DFT results

1. Li6Ni13Si6O32 (C2/m, #12): r²SCAN mass density 4.86 g/cm3, energy above the convex hull of competing phases 53 meV per atom, cohesive energy Ec 5.20 eV atom⁻¹, N(EF) 0.30 per eV per atom
2. RbLaS2 (P-3m1): r²SCAN mean atomic volume 31.3 Å³ per atom; vs lab value: RbLaS2 (R-3m): volume = 30.54 Å³/atom (293 K, diffraction)
3. ordered Cs0.6Li0.4F (I213, #199): HSE theoretical smallest direct band-gap energy Eg,dir 7.80 eV
4. ScV6Ge4As2 (P6/mmm): r²SCAN mean atomic volume 14.9 Å³ per atom